Computed values

formula & space group & system & experiment & method & remark & theoretical electronic band gap [eV] \\
\hline
gallium silicide GaSi$_{3}$ & Fm-3m & - & - & PBE & - & 0.00 \\
ordered Mg$_{0.5}$Zn$_{0.5}$Te & P-4m2 & - & - & HSE06@PBE & - & 2.41 \\
ordered WGe$_{0.6}$Si$_{1.4}$ & Fmm2 & under biaxial strain of +2.25% in the (001) plane, other dimensions fixed & - & SCAN & - & 0.00 \\
Te$_{5}$Se$_{7}$ & P1 & -1% (001) biaxial strain & - & r2SCAN+D3(BJ) & doubtful: it relaxed to a cell whose proportions differ from the given one's by over 8% & 0.54 \\
SnGeSeTe & R3m & - & - & rVV10 & - & 0.47 \\
cubic CsSnBr3 & Pm-3m & -1% uniaxial strain along [110] & - & GLLB-SC & - & 1.38 \\
NaAgO & F-43m & - & - & PBE & - & 0.00 \\
Si3Ge5 & P-43m & - & - & PBE0 & - & 1.68 \\
Rb$_{2}$KAsF$_{6}$ & Fm-3m & lattice fixed to that of Rb$_{2}$KInF$_{6}$ & - & PBEsol & - & 4.50 \\
Hf2TiMoO8 & Cm & - & - & PW91 & doubtful: a missing or small moment may come from starting with too little spin, or none & 0.00 \\
VAsBr & Cmmm & P = 3 GPa & - & r²SCAN & - & 0.00 \\
MgGeN$_{2}$ & R3m & -0.8% (0001) biaxial strain & MgGeN2 (Pna21): band gap = 4.28 eV (film, optical transmittance) & PBE0@PBE & - & 2.25 \\
zirconium selenide ZrSe$_{2}$ & P-3m1 & -3% axial strain in the [11-20] direction & unstrained ZrSe2 (P-3m1): band gap = 1.18 eV & HSE06 & doubtful: the step to a band edge, which was taken from another method's bands, may not hold here & 0.33 \\
TaRuIrCo intermetallic & Pmmm & -0.5% (100) biaxial strain & - & PBEsol & - & 0.00 \\
Ag$_{3}$Zn$_{3}$Sn$_{2}$ intermetallic & Pm & +0.5% (010) biaxial strain & - & r2SCAN+rVV10 & - & 0.00 \\
AlTaO4 & Pnc2 & - & - & HSE06 & - & 5.27 \\